DFT results

crystal; symmetry; functional; remark; calculated band gap Eg [eV]; measured
Pt3Sc2S6; C2/m; r2SCAN+D4; -; 0.3; -
hexagonal antiperovskite Ba3SbN; P63/mmc; HSE06 with spin-orbit coupling; -; 1.4; -
KAgCu2Te2; C2/m; r2SCAN+rVV10; -; 0.5; -
Cs2Li4Te3; I4/mmm; DFT (r2SCAN); -; 2.7; -
SrIn2P2; P6_3/mmc, no. 194; GW (G0W0 from r2SCAN); -; 1.0; -
K2PbSnTe4; I-42m, no. 121; hybrid DFT (HSE06); -; 1.0; -
CsCo2F7; Pbam, no. 55; DFT (r2SCAN); -; 1.0; -
PbI2; Cmmm; DFT (PBE); -; 1.4; PbI2 (P-3m1): band gap = 2.32 eV (298 K, direct)
lenaite (silver iron sulfide); -; DFT (PBE); -; 0.1; AgFeS2 (I-42d): band gap = 0.88 eV (nanostructure, optical measurements on nanowire ensembles)
Mg3ZnSe4; P-43m; hybrid DFT (HSE06); -; 3.2; -
orthorhombic cesium tin bromide; Pnma, no. 62; HSEsol; -; 1.0; -
Cu2MoO5; Cm, no. 8; hybrid DFT (HSE06); -; 3.0; -
PdGeTeO6; P-31c, no. 163; DFT (r2SCAN); -; 1.9; -
GdMgCo4; F-43m, no. 216; DFT (r2SCAN); -; 0.0; -
cesium hexachloropalladate(IV) (Cs2PdCl6); Fm-3m, no. 225; hybrid DFT (HSE06); -; 2.6; -
NaCu3TiS4; P-43m, no. 215; hybrid DFT (HSE06); -; 2.7; -
ThHfBr8; C2, no. 5; hybrid DFT (HSE06); -; 3.2; -
NbV3O4; P2, no. 3; r2SCAN+U; -; 1.0; -
ilmenite cadmium titanate; -; hybrid DFT (HSE06); -; 4.7; CdTiO3 (R-3): band gap = 3.98 eV (film, 125.07 nm, UV-Vis transmission)
YSc2B6; P6/mmm, no. 191; DFT (r2SCAN); -; 0.0; -
Li2MgH4; Imma, no. 74; hybrid DFT (HSE06); -; 4.1; -
Na2Mn(SO4)F2; C2221; DFT (r2SCAN); -; 4.2; -
cesium hexafluorovanadate(V) (CsVF6); R-3, no. 148; hybrid DFT (HSE06); -; 5.2; -
CsCl-type silver chloride; -; DFT (r2SCAN); -; 1.2; AgCl (phase not stated): band gap = 3.2 eV (50 K)
LuY2O4I; Cmcm; hybrid DFT (HSE06); -; 5.5; -
H2SiO; P2_1/m, no. 11; DFT (r2SCAN); -; 5.6; -
K2Hf2O5; Pnna, no. 52; evGW0; -; 7.1; -
Cs2ScInBr6; Fm-3m, no. 225; an optimally tuned hybrid with spin-orbit coupling; -; 4.3; -
Ag2F5; C2/m, no. 12; hybrid DFT (HSE06); -; 1.4; -
CsAuCl2; Pa-3, no. 205; hybrid DFT (HSE06); -; 5.0; -
NbMoS2Br2; Imm2, no. 44; hybrid DFT (HSE06); -; 1.3; -
NaPrMn2O6; R32; hybrid DFT (HSE06); 4f levels left out; 2.4; -